Calculated properties

wolframite-type indium niobate, -2% biaxial strain in the (001) plane by r2SCAN => volume 12 Å³ per atom [experiment: unstrained InNbO4 (P2/c): volume = 11.96 Å³/atom (diffraction)]
rhombohedral BaLa2FeO6 [R-3, #148] by r2SCAN => mean electron mass 2.13 electron masses
tetragonal ScPt5Sb [P4/mmm, #123], +2.4% uniaxial strain along [100] by OFR2 => density of states within about 0.2 eV of the Fermi level 0.160 states/eV per atom, energy relative to the unstrained cell 4.881 meV/atom, uniaxial stress, positive in tension 3.902 GPa
tetragonal CrMnPt6 [P4/mmm, #123], +2% biaxial strain in the (110) plane by r2SCAN => net moment 1.0 μB per atom